Calculated properties

Rh2Y in Fd-3m, #227 by LDA → mean atomic volume 16.8 Å3/atom [observed: volume 17.29 Å³/atom (diffraction)]
Pb2NbO2(SeO3)2Cl in P21 by PBE+D3 (remark: D3 may have made this false) → mean atomic volume 16.8 Å3/atom [observed: volume 16.40 Å³/atom (293 K, diffraction)]
Pb7O7BBr3 in C2/c, #15 by AM05 → mean atomic volume 22.1 Å3/atom [observed: volume 21.17 Å³/atom (293 K, diffraction)]
CuMnO2 in C2/m by optB86b-vdW → mean atomic volume 11.4 Å3/atom [observed: volume 11.38 Å³/atom (diffraction)]
kosmochlor (CrNaSi2O6) by HSE06+D3 → mean atomic volume 10.3 Å3/atom [observed: volume 10.46 Å³/atom (diffraction)]
BiTeI in P3m1, #156 by B3LYP (remark: it relaxed far from the starting structure) → mean atomic volume 62.6 Å3/atom
tetragonal LaC2 by HSE06 → mean atomic volume 16.9 Å3/atom [observed: volume 16.95 Å³/atom (diffraction)]
FePb4Sb6S14 in P21/c, #14 by rev-vdW-DF2 → mean atomic volume 23.4 Å3/atom [observed: volume 24.27 Å³/atom (296 K, diffraction)]
In4P6S18 in P21/c, #14 by BLYP (remark: it relaxed far from the starting structure) → mean atomic volume 46.2 Å3/atom [observed: volume 22.39 Å³/atom (diffraction)]
AlTa4C3 MAX phase by PBE+D3 → mean atomic volume 12.6 Å3/atom [observed: volume 12.64 Å³/atom (293 K, diffraction)]
rocksalt HfN by optB88-vdW → mean atomic volume 11.7 Å3/atom [observed: volume 11.53 Å³/atom (diffraction)]
HgCs2Se2 in Pbam, #55 by RPBE → mean atomic volume 49.6 Å3/atom [observed: volume 39.83 Å³/atom (100 K, diffraction)]